First-principles data

In experiments on unstrained ZrO2 (monoclinic, P21/c), the smallest direct gap is 5.3 eV (electron energy loss spectroscopy). HSE06@PBE predicts that polar orthorhombic ZrO2 (+2.4% [100] uniaxial strain) has a calculated Eg (direct) of 6.014 eV.
rev-vdW-DF2 gives PtTiS2Se2 in #164 (+2% biaxial strain parallel to (0001)) a volume of 20.7 A^3/atom.
LDA predicts that IrMn in P4/mmm has a magnetization M of 0.00 μ_B/atom.
PET-MAD-S 1.6 (machine-learned potential) gives RuSe2 in #58 (cell parameters taken from FeSe2) a lowest zone-centre optic mode frequency (negative when imaginary) of 145.5 cm^-1.
RPBE gives Ca in #194 a N(E) within ~0.2 eV of EF of 1.284 states/eV per atom and an avg. Fermi velocity vF of 2.990 10⁵ m/s.
PBE gives PdCo2 in #164 (+1.5% [0001] uniaxial strain) a N(E) within ~0.2 eV of EF of 0.898 states/eV per atom, an avg. Fermi velocity vF of 3.646 10⁵ m/s, a spin polarisation of the electronic states near the Fermi level of -61.25 %, a largest atomic spin magnetic moment of 1.805 μB, an energy difference ΔE with respect to the unstrained lattice of 2.396 meV atom⁻¹ and an applied uniaxial stress (σ > 0 for tension) of 4.249 GPa.
PBEsol predicts that Mo3Nb in #10 has a N(E) within ~0.2 eV of EF of 0.493 states/eV per atom and an avg. Fermi velocity vF of 7.044 10⁵ m/s.
SevenNet-l3i5+D3(BJ) (machine-learned potential) predicts that ordered Ge0.2Si0.8C in #160 has a volume of 10.6 A^3/atom.
PBEsol predicts that Ga2PAs in Pmn21 has a CBM effective mass of 0.07 m₀.
PBEsol predicts that NbRuBa2O6 in #123 (at a pressure of 1.5 GPa) has an a of 5.682 Å, a cell parameter along the c axis of 4.001 Å, a volumetric mass density of 7.259 g/cm^3 and a mean nearest-neighbour (NN) spacing of 2.153 Å.
rSCAN gives a freestanding sheet of FeScCl6 (both in-plane lattice constants changed by -1%) a largest atomic spin magnetic moment of 3.950 μB.
PBE predicts that TiZrGe2Si2 in #22 (+0.75% biaxial strain parallel to (001)) has a volume of 16.6 A^3/atom.
rigid-ion Morse (force field) predicts that Li2GeO3 in #36 (-0.5% biaxial strain parallel to (010)) has a lowest zone-centre optic mode frequency (negative when imaginary) of 130.7 cm^-1.
r2SCAN predicts that Ni4Pt3IrSi8 in #6 (remark: doubtful: it includes the strain energy of another functional's geometry) has a formation energy from the elements of -0.59 eV/atom.
PBE predicts that Ta3ZrSi4 in #25 has a N(E) within ~0.2 eV of EF of 0.460 states/eV per atom.
SevenNet-l3i5 (machine-learned potential) predicts that ordered Li0.8Na0.2F in #139 has a C44 of 38.20 GPa.